DFT results

3R-WS2 in R3m, sheet, 1 layer | PBE+D3(BJ) | VBM depth below vacuum: 5.69 eV; vs measured: WS2 (R3m): ionisation energy 5.74 eV (film, 1 layer)